Calculated properties

According to r2SCAN, Al2 As1 B1 P2 [P3m1] (-1.5% (10-10) biaxial strain, out-of-plane dimension fixed) has a computed minimum direct band gap of 1.548 eV.
At the N12-SX level, Mg1 Te5 Zn4 [I-4m2] shows a computed minimum direct band gap of 2.364 eV.
At the evGW@r2SCAN level, Ba2SrCdS4 [P2/m] shows a computed minimum direct band gap of 3.449 eV.
As measured, Ba2 Bi1 Nb1 O6 (double perovskite, R-3) has a smallest direct gap of 3.24 eV (film, UV-vis transmission and reflection). According to HISS, Ba2 Bi1 Nb1 O6 [R-3] has a computed minimum direct band gap of 3.685 eV.
At the HSE06 level, AuPbCl3 [Pm] (on the lattice of AgPbCl3) shows a computed minimum direct band gap of 4.474 eV.
According to ωB97X, Al2NP [Pmc21] (-2% biaxial strain in the (010) plane) has a computed minimum direct band gap of 6.349 eV.
At the TASK level, Ga1 Na1 S2 [P-3m1] shows a computed minimum direct band gap of 2.985 eV.
According to r2SCAN, Al1 As2 B4 P3 [R3m] (at 6 GPa) has a computed minimum direct band gap of 1.841 eV.